First-principles data

Compound; Symmetry; Case; Method; Remark; Result; lab value
Cu3Au-type CrPt3; -; -; DFT-PBEsol; -; enthalpy of formation -0.2 eV/atom; -
MgNi2O3; C2/m, monoclinic; -; WC; -; theoretical electronic band gap 1.1 eV; -
Mg3CdCu2; P4/mmm, tetragonal; -; PET-OMAD-S (machine-learned potential); -; "elastic stiffness c44 52.00 GPa; Poisson's ratio (Hill) 0.292"; -
Pb4CdSe2Te3; R3m, rhombohedral; -; DFT (LDA); -; enthalpy of formation -0.4 eV/atom; -
MgLu2Zn; P4/mmm; on the lattice of MgLa2Zn; vdW-DF2; -; "near-Fermi-level density of states (DOS, window half-width ≈ 0.2 eV) 1.096 states/eV per atom; mean Fermi velocity ⟨vF⟩ 3.075 10⁵ m/s"; -
Al7In; Fm-3m, cubic; -; PET-OMAD-S (machine-learned potential); without LO-TO splitting; maximum zone-center phonon frequency (no LO-TO splitting) 291 1/cm; -
CaPdAg4; F-43m; -0.5% biaxial strain in the (111) plane; DFT (LDA); -; near-Fermi-level density of states (DOS, window half-width ≈ 0.2 eV) 0.268 states/eV per atom; -
Ba2AuO2Cl; R-3m; -1% biaxial strain in the (11-20) plane; DFT-r2SCAN; -; "strain energy 1.026 meV atom⁻¹; avg. in-plane stress (+ = tension) -0.635 GPa"; -
Na3LiSr2O4; Cm, monoclinic; +2% equibiaxial strain in (100), other strain components zero; r²SCAN+D3(BJ)-ATM; -; theoretical smallest valence-to-conduction band gap at the same k-point 3.331 eV; -
Bi4O7; P-1; -; evGW0@r²SCAN; -; theoretical smallest valence-to-conduction band gap at the same k-point 2.671 eV; band gap = 1.89 eV (optical gap quoted from earlier work)
NaTe; Pbam, orthorhombic; -; PBEsol+D4+SOC; -; atomic volume 27 Å^3/atom; -
rock-salt SnTe; -; -; DFT (LDA); -; bulk elastic modulus 51 GPa; bulk modulus = 37.8 GPa (isotropic average of measured elastic constants)
white tin (Sn); -; -; DFT (LDA); -; atomic volume 26 Å^3/atom; volume = 27.06 Å³/atom (298 K, diffraction)
ScTaO4; C2/c; -2.4% biaxial strain in the (001) plane; DFT-PBEsol; without LO-TO splitting; maximum zone-center phonon frequency (no LO-TO splitting) 830 1/cm; -
MgZn6Se7; R3m, rhombohedral; -; DFT-r2SCAN; -; enthalpy of formation -0.9 eV/atom; -
Cd3Zn2S3Se2; R3m, rhombohedral; -; DD-r²SCANH; -; theoretical smallest valence-to-conduction band gap at the same k-point 2.612 eV; -